First-principles data

| Compound | Symmetry | Case | Functional | Remark | Result | lab value |
|---|---|---|---|---|---|---|
| ZnIn2Cl4 | #12 | - | DFT-HSE06 | - | calculated smallest direct gap 3.164 eV; hole mass (harmonic mean over directions) 1.018 m_e | - |
| Cl | #64 | - | PET-OMAD-S+D3(BJ) (machine-learned potential) | doubtful: it relaxed to a cell whose proportions differ from the given one's by over 8% | volume 23.8 Å³ per atom | volume = 27.89 Å³/atom (55 K, diffraction) |
| DyTi2Co2 | #139 | -1.5% strain applied along the [100] axis | DFT-PBEsol | - | lattice constant a 4.063 Å; density 7.715 g/cm³; mean distance to the nearest neighbour 2.486 Å | - |
| SrRuP | #129 | - | DFT-HSE06 | without LO-TO splitting | highest zone-center phonon 379 cm⁻¹ | - |
| ZnCo2In | P4/mmm | - | DFT-HSE06 | - | volume 13.1 Å³ per atom | - |
| K2AuBr3Cl | Amm2 | - | MACE-MPA-0 (machine-learned potential) | - | formation energy -1.27 eV per atom | - |
| CsLiMgS2 | #119 | - | LAK | - | volume 25.1 Å³ per atom | - |
| Ta2Nb4Mo3W3 | #8 | - | DFT-r2SCAN | - | formation energy -0.07 eV per atom | - |
| Sr2InNbO6 | #225 | - | DD-r²SCANH+SOC | - | calculated smallest direct gap 6.199 eV | - |
| AlGaSe5 | #82 | under an applied pressure of 1.5 GPa | DFT-HSE06 | - | calculated smallest direct gap 2.468 eV | - |
| HfZrB4 | #47 | - | DFT-PBEsol | - | density of states within about 0.2 eV of the Fermi level 0.093 states/eV per atom; shear modulus (Hill average) 251.0 GPa; Young's modulus (Hill average) 568.8 GPa; Poisson's ratio (Hill average) 0.133; longitudinal speed of sound in a polycrystal 8.236 km/s; transverse speed of sound in a polycrystal 5.359 km/s | HfZrB4 (alloy, P6/mmm): Young's modulus = 528.2 GPa (98% dense, micro-indentation) |
| NiInBi | #186 | - | DFT-r2SCAN | without LO-TO splitting | highest zone-center phonon 185 cm⁻¹ | - |
| Zr3Al | #59 | - | DFT-PBEsol | - | volume 20.5 Å³ per atom | Zr3Al (Pm-3m): volume = 21.18 Å³/atom (diffraction) |
| CdZnS2 | #8 | - | DFT-PBEsol | - | calculated band gap 1.38 eV | - |
| Sr2CdO2ClBr | #107 | - | MACE-MPA-0 (machine-learned potential) | without LO-TO splitting | highest zone-center phonon 540 cm⁻¹ | - |
| Ba4SeS2Te | #47 | - | N12 | - | volume 35.7 Å³ per atom | - |
| BaSnSeO6 | #149 | - | MVS | - | electron effective mass 0.55 electron masses | - |
| Ta3W2Ru | P3m1 | - | PET-MAD-S 1.6 (machine-learned potential) | without LO-TO splitting | highest zone-center phonon 181 cm⁻¹ | - |
| CsPdCl3 | C2/m | on the lattice of CsPdBr3 | DFT-HSE06 | - | mean distance to the nearest neighbour 2.578 Å; mean distance from the Cl site to its first shell of neighbours 2.310 Å | - |
| LuCoC2 | #38 | - | DFT-PBEsol | - | volume 11.0 Å³ per atom | - |
| CuZnAs | #186 | - | DFT-PBEsol | - | elastic constant C33 99.65 GPa; elastic constant C44 17.27 GPa; Poisson's ratio (Hill average) 0.344; longitudinal speed of sound in a polycrystal 4.302 km/s; transverse speed of sound in a polycrystal 2.099 km/s; elastic Debye temperature 270.6 K | - |
| Sr2AgO2I | #166 | - | DFT-r2SCAN | - | hole mass (harmonic mean over directions) 0.729 m_e | - |
| Sr4Sn2SiGe3 | Cm | - | DFT-PBEsol | - | density of states within about 0.4 eV of the Fermi level 0.393 states/eV per atom; shear modulus (Hill average) 27.60 GPa; Young's modulus (Hill average) 68.71 GPa; highest zone-centre vibration of the computed cell 333.5 cm⁻¹; energy of mixing from Sr2SnGe2 and Sr2SnSi2 in the Cmmm structure 1.512 meV/atom; Poisson's ratio (Hill average) 0.245 | - |
| Ba3Sr3As2PBr3 | #8 | +3.6% (010) biaxial strain | DFT-PBEsol | - | lowest optical phonon at the zone centre (negative if imaginary) 41.36 cm⁻¹ | - |